Simulation summary

1. tetragonal Ba2Ag (I4/mcm, No. 140): HSE06 lowest optical phonon at the zone centre (negative if imaginary) 17.39 cm⁻¹
2. cubic antiperovskite Mg3NP: PET-MAD-S 1.6 (machine-learned potential) volume 14.2 Å³/atom
3. tetragonal BaSe3 (barium triselenide) (P-42_1m, No. 113): AM05 calculated band gap 0.97 eV; vs measured: band gap 1.6 eV (powder, optical absorption edge)
4. rhombohedral SnMoS4 (R3m, No. 160): r2SCANh+SOC calculated band gap 0.56 eV
5. triclinic Ca3Sn2GeTe6 (P1, No. 1): HSE06 calculated band gap 0.75 eV
6. Mn2InGa (P4/mmm): MS2 density of states within about 0.2 eV of the Fermi level 0.405 states/eV per atom, mean Fermi velocity 4.954 10⁵ m/s, spin polarisation near the Fermi level -26.41 %, largest spin moment on one atom 2.675 μB
7. Cd2GaAl (C2/m): HSE06 lowest optical phonon at the zone centre (negative if imaginary) 35.78 cm⁻¹
8. rhombohedral HfV2C2 (R-3m, No. 166): PBEsol elastic constant C33 425.3 GPa, elastic constant C44 82.24 GPa, Drude plasma energy (mean over directions) 3.028 eV, Drude plasma energy (in the basal plane) 3.150 eV, Drude plasma energy (along c) 2.768 eV, resistivity times mean free path, ρλ (mean over directions) 19.02 10⁻¹⁶ Ω m²
9. trigonal InGa3Sb3As (P3m1, No. 156): HISS calculated band gap 0.00 eV
10. monoclinic diarsenic triselenide, (010) biaxial strain, ε∥ = +2.25%, ε⊥ = 0: rVV10 energy relative to the unstrained cell 5.915 meV/atom, mean in-plane stress, positive in tension 1.486 GPa
11. monoclinic Cu2HgSiSTe2Se (Cm, No. 8): HSE06 calculated band gap 1.07 eV
12. tetragonal Li6S2Se (I4/mmm, No. 139): PBEsol elastic Debye temperature 496.3 K
13. trigonal ZnVF6 (P312, No. 149): PBEsol net magnetic moment 0.12 μB/atom
14. orthorhombic B5NAs4 (Imm2, No. 44): optB86b-vdW mean electron effective mass 0.36 m_e
15. Ag2TeI4 (I4/m), -1.6% biaxial strain in the (100) plane: SOGGA11-X calculated band gap 4.00 eV
16. orthorhombic Zr3Hf2TiGe2Si (Amm2, No. 38): LDA (remark: doubtful: it includes the strain energy of another functional's geometry) energy of mixing from Zr3Ti3Ge2Si and Zr3Hf3Ge2Si in the P-62m structure 5.699 meV/atom
17. rhombohedral Ir4Sb4TeSe3 (R3, No. 146): HSE06 formation energy -0.62 eV/atom
18. tetragonal ZrTiAg2Si4 (P4mm, No. 99): PET-OMAD-S (machine-learned potential) volume 15.7 Å³/atom
19. cubic Ta2WCu (Fm-3m, No. 225): rMS-RPBEl density of states within about 0.2 eV of the Fermi level 0.823 states/eV per atom, mean Fermi velocity 3.493 10⁵ m/s
20. rhombohedral CsTlZrBr6 (R3, No. 146): LDA volume 30.9 Å³/atom
21. tetragonal Pd2Al (I4/mmm, No. 139): PBEsol (remark: doubtful) mean Fermi velocity 7.662 10⁵ m/s
22. tetragonal Al5P2As3 (I-4m2, No. 119): PBEsol (remark: without LO-TO splitting) highest zone-center phonon frequency 439 cm-1
23. TiIrCdAl (F-43m): PET-OMat-S (machine-learned potential) formation energy -0.43 eV/atom
24. Nb2W3Al (R-3m): PET-OMat-S (machine-learned potential) volume 17.2 Å³/atom
25. orthorhombic HgBe3S2Se2 (Pmm2, No. 25): PBEsol formation energy -0.70 eV/atom
26. monoclinic NaAuF4 (sodium tetrafluoroaurate(III)) (C2/m, No. 12): PBEsol volume 15.6 Å³/atom; vs measured: NaAuF4 (I4/mcm): volume 13.90 Å³/atom (diffraction)
27. tetragonal Ba3CaSe4 (P4/mmm, No. 123), uniaxially strained by -4.5% along [110], zero transverse strain: RS-DDH calculated band gap 2.96 eV
28. trigonal Ca2GdO3 (P-3m1, No. 164): PBEsol (remark: not the ground state) net magnetic moment 1.15 μB/atom
29. trigonal Hf3S4Te2 (P3m1, No. 156): rVV10 elastic constant C33 41.37 GPa, elastic constant C44 9.79 GPa, Poisson's ratio (Hill average) 0.245
30. rhombohedral Ge5C3 (R3m, No. 160): PBEsol density of states within about 0.2 eV of the Fermi level 0.188 states/eV per atom
31. monoclinic Mg2Sn2Se3Te (Cm, No. 8): PBEsol calculated smallest direct gap 0.705 eV
32. tetragonal InBN2 (P-4m2, No. 115): LDA+SOC hole mass (harmonic mean over directions) 0.314 m_e